Calculated properties

Tl₃OI [No. 221]; r2SCAN; average volume per atom: 30.2 Å³ per atom
TlSiS₃ [No. 162]; LDA; average volume per atom: 21.3 Å³ per atom
TaTi₅C₄Si₂ [No. 156]; PBEsol; average volume per atom: 11.9 Å³ per atom
Al₃GaP₂As₂ [No. 38], +0.8% [100] uniaxial strain; PBEsol; average volume per atom: 21.6 Å³ per atom
W [Pm-3n], -0.5% uniaxial strain along [110]; HSE06; average volume per atom: 16.0 Å³ per atom [experiment: unstrained W (Pm-3n): volume 16.42 Å³/atom (diffraction)]
Zr₂TaN₃ [No. 71]; HSE06; average volume per atom: 11.4 Å³ per atom
Ti₄PdPt₃Ge₄ [No. 215]; HSE06; average volume per atom: 17.3 Å³ per atom
Na₂InGaSe₄ [No. 82]; PBEsol; average volume per atom: 28.0 Å³ per atom
HfNb₂Mo [No. 123]; PET-OMAD-S (machine-learned potential); average volume per atom: 17.8 Å³ per atom
HfMn2Pt9 [P-3m1]; PBEsol; average volume per atom: 15.0 Å³ per atom
Ca₂SnTe₃ [No. 12]; PET-OMAD-S (machine-learned potential); average volume per atom: 31.4 Å³ per atom
MgZn3O4 [I-42m], +0.5% uniaxial strain along [100]; PET-OMat-S+D3(BJ) (machine-learned potential); average volume per atom: 12.1 Å³ per atom
manganese metasilicate [No. 148], -0.8% (0001) biaxial strain; MACE-MPA-0 (machine-learned potential); average volume per atom: 9.9 Å³ per atom [experiment: unstrained MnSiO3 (P-1): volume 11.60 Å³/atom (diffraction)]
orthorhombic perovskite strontium plumbate; SevenNet-0 (machine-learned potential); average volume per atom: 15.4 Å³ per atom [experiment: volume 14.54 Å³/atom (diffraction)]
HfRh₂Cu [No. 123]; MACE-MPA-0 (machine-learned potential); average volume per atom: 14.9 Å³ per atom
Sn2SeTe [R-3m]; r2SCAN; average volume per atom: 29.7 Å³ per atom
Ge₃S₅Te [No. 157]; r2SCAN+rVV10; average volume per atom: 21.5 Å³ per atom
TiRh2Zn [Fm-3m]; r2SCAN; average volume per atom: 13.8 Å³ per atom
Heusler ScCu₂In [No. 225], -2% (001) biaxial strain; LDA; average volume per atom: 15.0 Å³ per atom [experiment: unstrained ScCu2In (Fm-3m): volume 16.09 Å³/atom (diffraction)]
CsRb₂As [No. 225]; HSE06; average volume per atom: 39.9 Å³ per atom
Ag3CuCl4 [I-42m]; MACE-MPA-0 (machine-learned potential); average volume per atom: 25.8 Å³ per atom
InGa₃Al₂As₆ [No. 8]; r2SCAN; average volume per atom: 23.7 Å³ per atom
ScZrAl4 [F-43m]; r2SCAN+SOC; average volume per atom: 17.7 Å³ per atom
V6Mo [R-3], -3% biaxial strain in the (0001) plane; MACE-MPA-0 (machine-learned potential); average volume per atom: 13.4 Å³ per atom